First-principles data

Cu3Pd (I4/mmm, no. 139); DFT-r2SCAN; average volume per atom: 12 Å^3/atom [experiment: Cu3Pd (P4/mmm): volume = 12.50 Å³/atom (diffraction)]
GaHg2CuSe2S2 (Fmm2, no. 42), SL with (m, n) = (1, 1); r2SCAN+D4 (remark: doubtful: the gap is so narrow that the bands may be crossed or inverted); computed E_gap: 0.0 eV
Ni3Cu3Pt2Co4 (Pmc2_1, no. 26), SL with (m, n) = (2, 2); SevenNet-0 (machine-learned potential); formation energy per atom: 0.0 eV per atom
GaAlIn2Zr2Ta2 (P4mm, no. 99), SL with (m, n) = (1, 1); DFT-PBEsol; electronic DOS in a window of about ±0.4 eV centered on the Fermi energy: 0.509 states/eV per atom; VRH shear modulus G: 58.84 GPa; E_VRH: 153.4 GPa; C11: 234.3 GPa; C12: 68.37 GPa; C13: 90.97 GPa
YGe3 (Cmcm, no. 63); AM05; electronic DOS in a window of about ±0.4 eV centered on the Fermi energy: 0.321 states/eV per atom
reidite (ZrSiO4) (I41/a); DFT-PBEsol; average volume per atom: 10 Å^3/atom [experiment: volume = 9.81 Å³/atom (diffraction)]
AuAgTa6 (P4/mmm, no. 123), SL with (m, n) = (2, 2); DFT-r2SCAN; average volume per atom: 18 Å^3/atom
SnAg2AsSe2S2 (P1, no. 1), SL with (m, n) = (1, 1); DFT-PBEsol; electronic DOS in a window of about ±0.4 eV centered on the Fermi energy: 0.366 states/eV per atom
ZrHfTeSe (Pm, no. 6), SL with (m, n) = (1, 1); optB86b-vdW; electronic DOS in a window of about ±0.4 eV centered on the Fermi energy: 0.411 states/eV per atom
SnCu2MgSe2S2 (P222, no. 16), SL with (m, n) = (2, 2); DFT-r2SCAN; average volume per atom: 22 Å^3/atom
NbSeS (P3m1, no. 156), SL with (m, n) = (3, 3); GFN1-xTB (tight binding); electronic DOS in a window of about ±0.4 eV centered on the Fermi energy: 1.090 states/eV per atom
RuNb5SiGe (P-4m2, no. 115), SL with (m, n) = (2, 2); MS-B86bl; electronic DOS in a window of about ±0.4 eV centered on the Fermi energy: 0.490 states/eV per atom